Simulation summary

MnGaSbO5 (Pbam), (011) surface by r2SCAN+U -> E$_{vac}$ − E$_{VBM}$ 6.47 eV
SrSn$_{3}$S$_{4}$ (Pm$\bar{3}$m, No. 221) by r2SCAN+rVV10 -> net magnetization 0.00 μ_B/atom
SrGeO3 (Pm-3m) by r2SCAN meta-GGA -> cell volume per atom 11.0 Å3/atom; vs experiment: SrGeO3 (C2/c): volume 15.91 Å³/atom (293 K, diffraction)
ScHf$_{3}$Si$_{4}$ (Pm, No. 6) by Ziman's formula (on r2SCAN's electron-phonon coupling, with PBEsol's spin-orbit correction) -> phonon-limited TCR at 300 K (r2SCAN, including any SOC correction) 0.395 % per K
Rb$_{3}$Se$_{2}$S (P$\bar{6}$2m, No. 189) by G₀W₀@r2SCAN -> electron energy at the onset of rapid impact ionization from G0W0 9.22 eV, computed E$_{g}$ (G0W0, as used in the ionization rates) 3.25 eV, G0W0 onset of fast hole-initiated impact ionisation 9.9 eV, one-shot GW lifetime of electrons 15 eV above the bottom of the conduction band 1.08 fs
Li$_{5}$InS$_{4}$ (P2$_{1}$/m, No. 11) by r2SCAN+rVV10 -> computed E$_{g}$ 2.99 eV
InGeO$_{2}$ (R3m, No. 160) by anisotropic Eliashberg theory in r2SCAN -> superconducting transition temperature from anisotropic Eliashberg theory in r2SCAN, including any correction for spin-orbit coupling 10.3 K
BiSbTeSe$_{2}$ (R3m, No. 160) by r2SCAN's bands fitted to HSE06's (with spin-orbit coupling) -> bandgap of the input band structure (HSE06 with SOC) 0.09 eV
potassium hexafluoroosmate(V) (R$\bar{3}$, No. 148), (11$\bar{2}$0) facet by r2SCAN meta-GGA -> E$_{vac}$ − E$_{VBM}$ 7.74 eV
titanium dioxide (P$\bar{3}$m1, No. 164) by r2SCAN meta-GGA -> mass density 3.64 g/cm³, E$_{compound}$ − E$_{competing}$ phases 171 meV per atom, cohesion energy 6.61 eV per atom; vs experiment: TiO2 (phase not stated): density 4.24 g/cm³ (given as specific gravity); TiO2 (rutile, P42/mnm): cohesive energy 6.62 eV per atom
Th2Zn17-type Sm2Fe15Al2 (R-3m) by r2SCAN meta-GGA -> mass density 7.33 g/cm³, E$_{compound}$ − E$_{competing}$ phases 82 meV per atom, Fermi-level density of states 0.68 per eV per atom
Zr$_{3}$CBi (Cmcm, No. 63) by DFT (PBEsol) -> B$_{0}$ 129 GPa
Tl3NbO4 (Imm2) by r2SCANh -> net magnetization 0.00 μ_B/atom
Sr3PtZn3 (C2/m) by r2SCAN meta-GGA -> cell volume per atom 27.2 Å3/atom
KGe$_{3}$As$_{3}$ (Pnma, No. 62) by r2SCAN+rVV10 -> mass density 4.51 g/cm³, E$_{compound}$ − E$_{competing}$ phases 13 meV per atom, cohesion energy 3.43 eV per atom
MgZr$_{3}$N (Pm$\bar{3}$m, No. 221), element: Zr by r2SCAN, harmonic -> 1D u$_{rms}$(Zr) at 298 K (r2SCAN) 0.076 Å